Crystal; Symmetry; System; Functional; Remark; Result; measured
BiPbO2Cl; Cmcm; -; HSE06+D3; -; calculated least direct gap 3.00 eV; optical gap = 2.45 eV (at an unstated temperature, by diffuse reflectance, on a powder)
cubic Ag3PO4; -; -; optB88-vdW; -; lattice constant a 6.058 Å; a = 6.01 Å (H2_1, diffraction)
AlNiY; P-62m; -; vdW-DF2; -; formation energy -0.67 eV per atom; -
corundum-type Rh2O3; -; using the r²SCAN-relaxed structure; B3LYP; -; calculated least direct gap 2.99 eV; Rh2O3 (III, Pbca): band gap = 1.2 eV
Mg7Si4O16H2; C2; -; r²SCAN+D3; in the model cell's axes, which needn't be the real crystal's; "elastic constant C11 276 GPa; elastic constant C12 70.5 GPa; elastic constant C13 93.0 GPa; elastic constant C33 299 GPa; elastic constant C44 96.5 GPa; elastic constant C66 90.8 GPa"; -
rock-salt RbF; Fm-3m; -; RPBE; -; electronic permittivity 1.96; electronic permittivity = 1.93 (square of refractive index)
rock-salt ScN; Fm-3m; -; revPBE+D3; -; lattice constant a 4.457 Å; a = 4.505 Å (NaCl type)
CrPdO2 delafossite; -; -; optB86b-vdW; -; volume 11.0 Å³ per atom; -
La3Si2; P4/mbm; -; r²SCAN; -; "lattice constant a 7.945 Å; lattice constant c 4.474 Å"; a = 7.87, c = 4.5 Å
zinc-blende BP; -; using the r²SCAN-relaxed structure; RPA; -; cohesive energy 4.98 eV per atom; cohesive energy = 5.2 eV per atom (zincblende)
beta-SrCN2; R-3m; on the r2SCAN structure; r²SCAN0; -; calculated band gap 5.23 eV; -
perovskite SrGeO3; -; -; SCAN; -; "elastic constant C33 324 GPa; elastic constant C44 161 GPa; elastic constant C66 161 GPa"; -
CsGeI3; R3m; -; r²SCAN+D3; -; formation energy -0.93 eV per atom; -
hcp Mg; P63/mmc; -; revTPSS; -; bulk modulus 38 GPa; bulk modulus = 35.4 GPa (isothermal)
LuNaS2; R-3m; -; MS2; -; "lattice constant a 3.865 Å; lattice constant c 19.780 Å"; a = 3.891, c = 19.85 Å (300 K, diffraction)
AuTeI; P21/c; -; revTPSS; -; "lattice constant a 7.798 Å; lattice constant b 7.652 Å; lattice constant c 7.280 Å; cell angle β 105.28 degrees"; a = 7.313, b = 7.624, c = 7.255 Å (crystal structure determination, on the paper's own axes)
Rb4GeP4S12; C2/c; -; GGA-PBEsol; -; volume 27.4 Å³ per atom; volume = 27.35 Å³/atom (293 K, diffraction)
zinc-blende CdSe; F-43m; -; vdW-DF3-opt2; -; bulk modulus 49 GPa; CdSe (P63mc): bulk modulus = 53 GPa
C15 Fe2Lu; -; -; HSE; -; magnetic moment 1.47 μB per atom; saturation moment per atom = 0.95 μB (lower end of the range 2.85-3.00 quoted from two earlier measurements)
Mo; Im-3m; -; revTPSS; -; lattice constant a 3.138 Å; a = 3.146 Å (X-ray powder camera)
Cr2HgS4; Fd-3m; -; r²SCAN0; -; calculated least direct gap 2.11 eV; optical gap = 1.4 eV (optical absorption edge)
GaZrPd2; Fm-3m; -; r²SCAN; -; volume 16.5 Å³ per atom; -
rhombohedral Bi2Te3; R-3m; -; HSE06, corrected for spin-orbit coupling; -; formation energy -0.17 eV per atom; formation enthalpy = -78.7 kJ/mol (hexagonal, 298 K)
CuCaP2O7; P21/c; -; BLYP; -; formation energy -2.21 eV per atom; -